Calculated properties

Within GGA-PBEsol, monoclinic FeCoPt [C2/m, no. 12] (+3% biaxial strain in the (100) plane, other dimensions held) is found to have an average nearest-neighbor distance ⟨dNN⟩ of 2.594 Å, a shortest Fe–X distance (X in the first shell) of 2.582 Å and a distance from iron to the furthest atom in its first coordination sphere of 2.721 Å.

Within LDA, Ag2V3S6Te [P-62m] is found to have a volume of 16.5 Å3/atom. As measured, it has a volume of 17.74 Å³/atom (293 K, diffraction).

orthorhombic InAuO [Cmme, no. 67] (at 1.5 GPa) was studied in PET-OMat-S (machine-learned potential), where its volume equals 21.0 Å3/atom.

orthorhombic Al4As3Sb [Amm2, no. 38] (on the lattice of Ga4As3Sb) was studied in PET-OMat-S (machine-learned potential), where its bulk modulus B equals 59 GPa.

Within GGA-PBE, rhombohedral Fe2Co4InSi [R-3m, no. 166] is found to have a magnetization M of 1.34 μB per atom.

Within PBE+D3(BJ), In4P2AsSb [P-4m2] (-0.75% biaxial strain in the (001) plane) (remark: without LO-TO splitting) is found to have a maximum zone-center phonon frequency (no LO-TO splitting) of 309 cm⁻¹.

hexagonal WMo7N8 [P-6m2, no. 187] (-0.8% biaxial strain in the (0001) plane) was studied in GGA-PBE, where its calculated bandgap energy equals 0.00 eV.

rhombohedral ScSb3Se3Te3 [R3m, no. 160] was studied in SevenNet-0+D3(BJ) (machine-learned potential), where its Voigt–Reuss–Hill shear modulus equals 11.24 GPa, its E_Hill equals 30.91 GPa, its C11 equals 59.80 GPa, its C12 equals 31.25 GPa, its C13 equals 31.61 GPa and its C33 equals 62.59 GPa.

cubic Ga3Te4 [Fd-3m, no. 227] was studied in r²SCAN, where its formation energy per atom equals -0.22 eV/atom.

Within GGA-PBE, orthorhombic AuCuSn8 [C222, no. 21] is found to have a distance from tin to the furthest atom in its first coordination sphere of 3.131 Å.

tetragonal InGaAl2N4 [I-4, no. 82] (+2.4% uniaxial strain along [100]) was studied in LDA, where its lattice constant c equals 8.900 Å, its density ρ equals 5.288 g/cm3, its average nearest-neighbor distance ⟨dNN⟩ equals 1.921 Å, its shortest In–X distance (X in the first shell) equals 2.119 Å, its distance from indium to the furthest atom in its first coordination sphere equals 2.119 Å and its mean strain normal to the load axis equals -0.849 %.

Within r²SCAN, hexagonal ThV2H2 [P6/mmm, no. 191] is found to have a density of states within about 0.2 eV of the Fermi energy of 0.852 states/eV per atom.

Within HSE06@PBE, orthorhombic CsInCl2 [Cmcm, no. 63] is found to have a calculated bandgap energy of 2.67 eV.

Within HSE, hexagonal WMoS4 [P-6m2, no. 187] (at 1 GPa) is found to have a calculated bandgap energy of 1.28 eV. In the lab, WMoS4 (alloy, P63/mmc) at ambient pressure shows a band gap of 1.4 eV (photoluminescence at ambient conditions).

Within GGA-PBEsol, defect chalcopyrite HgGa2Se4 (+1.5% uniaxial strain along [001]) is found to have a volume of 25.4 Å3/atom.

Within GGA-PBE, monoclinic In3Cu5O4 [Cm, no. 8] (at 7.5 GPa) is found to have a calculated bandgap energy of 0.00 eV.

Within GGA-PBEsol, SnMgSiGeN4 [Cm] (+1% biaxial strain in the (001) plane) (remark: doubtful) is found to have a hole conductivity effective mass (directional harmonic mean) of 0.622 mₑ.

Hf2SSeTe2 [Cm] (-3% biaxial strain in the (100) plane, other dimensions held) was studied in PBE+D3(BJ), where its average nearest-neighbor distance ⟨dNN⟩ equals 2.649 Å, its shortest Hf–X distance (X in the first shell) equals 2.502 Å and its distance from hafnium to the furthest atom in its first coordination sphere equals 2.864 Å.

Within RPBE, rhombohedral Li2IrOsO6 [R-3, no. 148] is found to have a density of states within about 0.2 eV of the Fermi energy of 0.441 states/eV per atom.

L12 Pt3Ga was studied in LDA, where its average vF equals 3.617 10⁵ m/s, its Voigt–Reuss–Hill shear modulus equals 98.13 GPa, its E_Hill equals 262.1 GPa, its C11 equals 366.9 GPa, its C12 equals 215.3 GPa and its C44 equals 116.6 GPa.

Within vdW-DF-C09, tetragonal SrPbCl4 [P4/nmm, no. 129] (remark: without LO-TO splitting) is found to have a maximum zone-center phonon frequency (no LO-TO splitting) of 248 cm⁻¹.

Within LDA, hexagonal InVP2I2 [P-6m2, no. 187] is found to have a density of states within about 0.2 eV of the Fermi energy of 0.458 states/eV per atom.

Within MACE-MPA-0 (machine-learned potential), a 2D form of SnBrI (on the lattice of PbBrI) is found to have a lowest optical phonon frequency at Γ (imaginary shown as negative) of 33.94 cm⁻¹.

Within LDA, a 2D form of Ga4Te2SeS (+2.4% biaxial strain in its plane) is found to have an average nearest-neighbor distance ⟨dNN⟩ of 2.458 Å, a geometric thickness (center to center of the outermost atoms) of 5.030 Å, a shortest Te–X distance (X in the first shell) of 2.623 Å and a distance from tellurium to the furthest atom in its first coordination sphere of 2.667 Å.

Within SevenNet-0+D3(BJ) (machine-learned potential), KLaZr2O6 [Amm2] is found to have a lowest optical phonon frequency at Γ (imaginary shown as negative) of -40.23 cm⁻¹.

tetragonal MgSnS2 [P4/nmm, no. 129] (at 2 GPa) was studied in HSE06@PBE, where its calculated direct band gap equals 1.772 eV.

Within GGA-PBEsol, orthorhombic Li2SiO3 [Cmc21, no. 36] (-1.2% biaxial strain in the (001) plane) is found to have a me* of 0.55 mₑ.

orthorhombic Sc2GeSi [Amm2, no. 38] (+1% biaxial strain in the (001) plane) was studied in GGA-PBE, where its volume equals 19.0 Å3/atom.

trigonal Cu2GaAlO4 [P-3m1, no. 164] (+2% biaxial strain in the (0001) plane) was studied in r²SCAN, where its lowest optical phonon frequency at Γ (imaginary shown as negative) equals 62.31 cm⁻¹.

cubic K3PBr6 [Fm-3m, no. 225] (at 1 GPa) was studied in HSE, where its calculated direct band gap equals 3.241 eV.

Within PBE+D3(BJ), trigonal Hf3ReS4Se4 [P3m1, no. 156] (at 4 GPa) is found to have a lattice parameter a of 3.449 Å, a lattice constant c of 23.33 Å, a density ρ of 8.055 g/cm3 and an average nearest-neighbor distance ⟨dNN⟩ of 2.542 Å.

Within PBEsol+D3(BJ), hexagonal NaLiSe2 [P63/mmc, no. 194] is found to have a hole conductivity effective mass (directional harmonic mean) of 0.660 mₑ.